Calculated properties

r²SCAN+rVV10 predicts that ZrCoGe (Cmc2₁, #36) has an atomic volume of 15.5 Å3/atom. r²SCAN gives a neutral N-on-As antisite (next to 3 Al and 1 In) in InAl2N2As (Cm) (36-atom cell, from the pure elements) an E_f of -2.09 eV. GGA-PBEsol predicts that chlorine substituting for nitrogen (ClN) (site 3 of 3) in TaNbCN (P3m1, #156) (1 in 12) has an energy of substitution of 4.86 eV. PET-MAD-S 1.6 (machine-learned potential) gives LaYGa2Al2 (P-3m1) a C44 of 51.53 GPa, a Poisson's ratio (Voigt–Reuss–Hill average) of 0.234, a polycrystalline P-wave velocity of 5.018 km s⁻¹, a transverse wave speed c_T in a polycrystalline solid of 2.957 km s⁻¹ and a Debye characteristic temperature from elastic data of 344.8 K. SG4 predicts that the (010) face of Ba₂CaWO₆ (C2/m, #12) (5.9 Å film) has a calculated direct gap E_g,dir of 2.761 eV. In the lab, bulk Ba2CaWO6 (I4/m) shows a band gap of 3.6 eV (powder, diffuse reflectance). GGA-PBEsol predicts that sulfur substituting for bromine (SBr) in Cs₂TaBrI₅ (I4mm, #107) (1 in 4) has an energy of substitution of 0.06 eV. r²SCAN predicts that the (010) surface of Ti6Ir5 (Cmmm) (19.0 Å film) has an average nearest-neighbor distance of 2.594 Å, a film thickness (nucleus to nucleus) of 17.22 Å and a closest atom–atom distance of 2.449 Å. PBEsol+SOC predicts that the (001) face of HfFe₄Ge₆ (I4̄2m, #121) (4.3 Å film) has a calculated VBM–CBM gap of 0.00 eV. HSE06 predicts that the (101̄0) face of La₃Pt₂NiIn₃ (P6̄2m, #189) (13.1 Å film) has an average DOS within approximately ±0.2 eV of the Fermi level of 0.636 states/eV per atom. HISS gives the (112̄0) face of TlMnSbI₆ (P312, #149) (3.8 Å film) a calculated VBM–CBM gap of 2.45 eV. LDA gives the (001) face of CdHgTe₂ (Pnma, #62) (12.1 Å film) an ionisation energy of 4.89 eV. HISS predicts that Sn4GeSe10 (P-3m1) has a calculated widest band gap in the vicinity of the Fermi level of 0.935 eV and a calculated HOMO-LUMO gap of 0.935 eV. HSE06 predicts that HfMoN₂ (P6̄m2, #187) has an average DOS within approximately ±0.4 eV of the Fermi level of 0.320 states/eV per atom. SCAN predicts that a neutral Rb vacancy in ferroelectric RbH2PO4 (Fdd2) (32-atom cell, from the pure elements) (remark: doubtful: it includes the strain energy of another functional's geometry) has an E_f of 5.93 eV. LDA predicts that the (100) face of Co₃Ni₈ (C2/m, #12) (11.3 Å film) (remark: doubtful: it includes the strain energy of another functional's geometry) has a specific surface energy of 3.48 J m⁻². vdW-DF-cx predicts that the (110) face of HfTiSe₄ (Imma, #74) (10.3 Å film) has a calculated direct gap E_g,dir of 0.333 eV. GGA-PBEsol predicts that B substituting for C (next to 3 Hf and 3 Zr) in Hf3Zr2C2N3 (Cm) (1 in 6) has an energy of substitution of 1.03 eV. WC predicts that LaCoSb₂ (P4/nmm, #129) has a magnetic moment per atom of 0.24 μB per atom. HSE06+D3 gives HfZrS₃Se (C2/m, #12) an atomic volume of 23.8 Å3/atom. TASK predicts that a neutral hydrogen monovacancy (VH) in InHS (P1̄, #2) (24-atom cell) has a M_tot per cell of 1 Bohr magnetons. LDA predicts that Mn₄RhAu₃Sb₄ (P4̄3m, #215) (remark: doubtful: it includes the strain energy of another functional's geometry) has an E_f of 0.16 eV atom⁻¹. WC predicts that Ni3Au2Zn3 (P-4m2) (remark: doubtful: it includes the strain energy of another functional's geometry) has an E_f of -0.15 eV atom⁻¹. HSE06 gives neutral hydrogen in an interstitial position (Hᵢ) in Zr₂TaMoC₄ (P1, #1) (32-atom cell, from the pure elements) (remark: doubtful: it includes the strain energy of another functional's geometry) an E_f of 0.73 eV. TPSSh gives a neutral phosphorus monovacancy (VP) (site 1 of 2) in K₂P₃ (Fddd, #70) (40-atom cell) a calculated HOMO-LUMO gap of 0.864 eV, a M_tot per cell of 1 Bohr magnetons and a maximum atom-resolved spin moment of 0.150 Bohr magnetons. HSE06 predicts that a neutral O vacancy in HfPt2O6 (P-31m) (27-atom cell) has a calculated widest band gap in the vicinity of the Fermi level of 2.150 eV and a calculated HOMO-LUMO gap of 2.150 eV. HSE06 predicts that a neutral sulfur monovacancy (VS) (site 3 of 3) in La₃CdAlS₇ (P6₃, #173) (24-atom cell) has a calculated widest band gap in the vicinity of the Fermi level of 1.842 eV and a calculated HOMO-LUMO gap of 1.842 eV. r²SCAN+SOC predicts that AgSn₄Sb₅ (I4/mmm, #139) has an average DOS within approximately ±0.2 eV of the Fermi level of 0.478 states/eV per atom. mBEEF predicts that hafnium substituting for calcium (HfCa) (site 2 of 3) in SrCa₅Mg₄ (P4/mmm, #123) (1 in 20) (remark: doubtful: it includes the strain energy of another functional's geometry) has an energy of substitution of 1.89 eV. GGA-PBEsol predicts that the (010) face of Ti₆CoCu₅ (Cmm2, #35) (6.5 Å film) has an average DOS within approximately ±0.2 eV of the Fermi level of 0.862 states/eV per atom. GGA-PBEsol gives the (110) surface of Ru2Co2CuAl5 (P4/mmm) (8.4 Å film) a specific surface energy of 2.16 J m⁻². SG4 predicts that silicon substituting for gallium (SiGa) in YCu₃Ga₂ (P6₃/mmc, #194) (1 in 12) has an average DOS within approximately ±0.4 eV of the Fermi level of 0.426 states/eV per atom. HSE06 gives a (110) thin film of Au₈Sb (about 13 Å thick, with Cu for the outermost Au) an average DOS within approximately ±0.2 eV of the Fermi level of 0.277 states/eV per atom.